* ScCu4Zn (F-43m): DFT (PBEsol) cell volume per atom 13.3 Å³/atom
* WZ InAs, +1% uniaxial strain along [11-20]: GFN1-xTB (tight binding) cell volume per atom 28.2 Å³/atom; vs experiment: unstrained InAs (F-43m): volume 27.79 Å³/atom (diffraction)
* In3AlSb3As (Pmm2): r2SCAN meta-GGA (remark: doubtful: the gap is so narrow that the bands may be inverted) conduction-band effective mass 0.03 m_e
* HgSnBi2 (I-42d): HISS+SOC calculated VBM–CBM gap 0.00 eV